| crystal | symmetry | case | functional | volume [Å³ per atom] | lab value |
|---|---|---|---|---|---|
| Hg2SSe | P3m1 | -3.6% biaxial strain in the (0001) plane | PBEsol+D3(BJ) | 25.9 | - |
| ordered Ta0.5Nb0.5Sb | No. 44 | - | PBEsol | 20.7 | - |
| ordered Ge0.625Si0.375 | No. 25 | +0.75% strain applied along the [100] axis | GFN1-xTB (tight binding) | 23.5 | - |
| Cu2ZnO4 | No. 141 | +2% biaxial strain parallel to (110) | PBE | 11.9 | - |
| MgNi2Zn | Fm-3m | - | r²SCAN | 12.4 | - |
| hexagonal close-packed osmium | - | +1% biaxial strain parallel to (11-20) | PBE | 14.5 | unstrained Os (P63/mmc): volume 13.98 Å³/atom (diffraction) |
| Ta2NbMoC4 | C2/m | -1.5% biaxial strain in the (100) plane | MACE-MPA-0 (machine-learned potential) | 11.0 | - |
| rhombohedral La2MnCoO6 | - | - | PET-OMat-S (machine-learned potential) | 12.1 | - |
| NbTi3O8 | No. 10 | +2% biaxial strain parallel to (010) | MACE-MPA-0 (machine-learned potential) | 11.4 | - |
| marcasite-type RuAs2 | Pnnm | +1.6% biaxial strain in the (001) plane | MS2 | 16.9 | unstrained RuAs2 (Pnnm): volume 16.61 Å³/atom (diffraction) |
| BaCuRuAs2 | No. 119 | +1% biaxial strain parallel to (001) | PBE | 21.9 | - |
| t-hafnium dioxide | - | - | LDA | 10.6 | HfO2 (P21/c): volume 11.53 Å³/atom (diffraction) |
| HfSnSiGeO8 | I-4m2 | - | LDA | 10.9 | - |
| MgCdZn4O6 | No. 146 | - | CHGNet 0.3.0 (machine-learned potential) | 13.1 | - |
| NiIrZnSi | No. 216 | under an applied pressure of 6 GPa | SCAN | 12.0 | - |
| KH (potassium hydride) | No. 225 | - | PET-OMAD-S (machine-learned potential) | 22.0 | volume 23.15 Å³/atom (diffraction) |